Crystal; Space group; System; Functional; Remark; Result; experiment
hexagonal radium indium antimonide (RaIn₂Sb₂); P-6m2, #187; -; r2SCAN+rVV10; -; atomic volume 36 Å3/atom; -
hexagonal titanium aluminum boride (Ti₂AlB₂); P-6m2, #187; compare: mixture; RPBE against the same mixture; -; E_RPBE(compound) − E_RPBE(competing-phase mixture) 4 meV atom⁻¹; -
L12 Cu₃Au; -; -; isotropic Eliashberg theory in PBEsol; -; isotropic Eliashberg T_c 0.0 K; -
defect stannite ZnGa2Se4; I-42m; -; the Wannier-Mott model (on r2SCAN's masses and permittivity); -; "Wannier-Mott exciton radius 33.7 Å; Wannier-Mott exciton binding energy 0.031 eV"; -
rhombohedral chromium(III) selenide; R-3c, #167; -; r2SCAN+rVV10; -; "effective hole mass m_h* along the direction of largest mass 0.45 m0; separation ΔE between the top valence band and the next lower band at the hole band edge 0.52 eV; minimum CB to CB+1 separation ΔE_min around the CBM 0.09 eV; minimum splitting between the top two valence bands near the VBM 0.44 eV"; -
LiAsO2; Iba2; -; r2SCAN meta-GGA; -; "D_calc 3.28 g/cm3; cohesive energy 4.25 eV/atom"; -
cubic radium zirconium oxide (RaZrO₃); Pm-3m, #221; -; HSE06 hybrid DFT; -; calculated E_g^dir 4.84 eV; -
tetragonal lanthanum cobalt silicide (LaCoSi₃); I4mm, #107; -; r2SCAN meta-GGA; -; net magnetization 0.0 μB per atom; -
cubic sodium strontium platinum hydride (NaSrPtH₆); F-43m, #216; -; r2SCAN meta-GGA; -; "Allen-Dynes logarithmic average frequency ω_ln calculated with the r2SCAN functional 60.6 meV; clean-limit London penetration depth (r2SCAN) 72 nm; coherence length ξ of the defect-free superconductor calculated with the r2SCAN functional 1208 nm; r2SCAN product λ⟨ω²⟩ of EPC constant and mean square phonon frequency 5652 meV²"; -
shandite Ni₃Pb₂S₂; -; -; r2SCAN meta-GGA; -; r2SCAN electron-phonon resistivity at 300 K in the lowest-resistivity direction 82.85 μΩ·cm; -
Na2RhSb; F-43m; -; r2SCAN meta-GGA; -; "D_calc 5.95 g/cm3; energy above the convex hull of competing phases 293 meV atom⁻¹; cohesive energy 2.73 eV/atom; total density of states (TDOS) at E_F 0.62 per eV per atom"; -
YGaS2; R3m; -; G0W0 with the Wannier-Mott model (from r2SCAN); -; lowest direct exciton energy (G0W0+BSE) 3.08 eV; -
monoclinic NbSe₂Br₂; C2/m, #12; -; HSE06+D3; -; calculated band-gap energy 1.6 eV; -
monoclinic Hg₂Sb₄O₅Br₄; P2₁/c, #14; -; r2SCAN with independent particles and HSE06's gap, at 589 nm; -; "birefringence Δn at 589 nm for a photon energy below the direct gap 0.319; n at 589 nm (for ħω < direct E_g) 2.27"; -
orthorhombic CH₂N₂; Fdd2, #43; -; r2SCAN, for one domain at 0 K; -; abs(d_33) 1.3 pC/N; -
BaCO3; P63mc; -; r2SCAN meta-GGA; without LO-TO splitting; ω_max(Γ) 1445 1/cm; BaCO3 (Pnma): highest zone-centre phonon = 1520 cm⁻¹ (unpolarised Raman)
BaIr3Ga2; P6/mmm; -; r2SCAN meta-GGA; -; net magnetization 0.0 μB per atom; -
tetragonal boron monosulfide; I4/m, #87; -; r2SCAN+rVV10; -; enthalpy of formation -0.5 eV/atom; -
monoclinic titanium trisulfide; P2₁/m, #11; -; r2SCAN+D4; -; atomic volume 19 Å3/atom; volume = 18.12 Å³/atom (293 K, diffraction)
tetragonal vanadium pentoxide; P4/n, #85; temperature: 300; Boltzmann equation in PET-MAD, on a structure that the potential relaxed and DFT didn't; -; "mean lattice thermal conductivity κ_L at 300 K (BTE, machine learning potential) 3.77 W m-1 K-1; lattice contribution to the thermal conductivity at 300 K, maximum over all directions (Boltzmann transport, machine-learnt potential) 4.97 W m-1 K-1; lattice thermal conductivity along the least conductive direction at 300 K (BTE, machine-learned potential) 1.36 W m-1 K-1; lattice thermal conductivity anisotropy ratio κ_max/κ_min at 300 K (BTE, machine-learned potential) 3.66; average lattice thermal conductivity without isotope scattering at 300 K from the Boltzmann transport equation with a machine-learned interatomic potential 3.77 W m-1 K-1; average fractional linewidth Γ/ω at T = 300 K from the phonon BTE with an ML potential 4.0 %"; V2O5 (Pmmn): thermal conductivity = 4.4 W/(m K) (298 K)
PdTeBr2; P-1; -; r2SCAN+rVV10; -; enthalpy of formation -0.4 eV/atom; -
rhombohedral lithium tin phosphide (LiSn₂P₂); R-3m, #166; -; r2SCAN+rVV10; -; net magnetization 0.0 μB per atom; -
tetragonal thorium technetium silicide (ThTc₂Si₂); I4/mmm, #139; -; r2SCAN meta-GGA; -; enthalpy of formation -0.7 eV/atom; -
tetragonal intermetallic La₂RhIn₈; P4/mmm, #123; -; r2SCAN meta-GGA; -; net magnetization 0.0 μB per atom; -